Mn3(BO3)2 (Pnnm): theory against experiment

### Density
| source | value | notes |
|---|---|---|
| r2SCAN+U | 4.07 g/cm³ | calculated |
| HSE | 4.09 g/cm³ | calculated |
| r²SCAN | 4.12 g/cm³ | calculated |
| expt. | 4.09 g/cm³ | jimboite, calculated from X-ray cell |
| expt. | 3.98 g/cm³ | jimboite, measured specific gravity |

### Volume
| source | value | notes |
|---|---|---|
| r2SCAN+U | 10.47 Å³/atom | calculated |
| HSE | 10.44 Å³/atom | calculated |
| PBE+U | 10.83 Å³/atom | calculated |
| r²SCAN | 10.35 Å³/atom | calculated |
| expt. | 10.44 Å³/atom | diffraction |

### Curie-Weiss temperature
| source | value | notes |
|---|---|---|
| r2SCAN+U | -106 K | calculated |
| expt. | -185 K | kotoite, polycrystal, magnetic susceptibility |